Simulation summary

DFT (PBE) run on trigonal CdZn5S5Se [P3m1, trigonal], (11-20) in-plane biaxial strain of +1% finished: strain normal to the (11-20) plane = -0.800 %
DFT (PBEsol) run on trigonal CsBiRe2O8 [P-3m1, trigonal], (0001) in-plane biaxial strain of -3% finished: volume = 21.3 Å³ per atom
MACE-MPA-0 (machine-learned potential) run on tetragonal indium(III) antimonide [P4/mmm, tetragonal] finished: volume = 28.0 Å³ per atom; vs experiment: InSb (F-43m): volume 33.85 Å³/atom (diffraction)
PET-OMat-S (machine-learned potential) run on trigonal CuNiSe2 [P3m1, trigonal], (0001) in-plane biaxial strain of -2% finished: energy relative to the unstrained cell = 6.709 meV/atom, mean in-plane stress, positive in tension = -2.779 GPa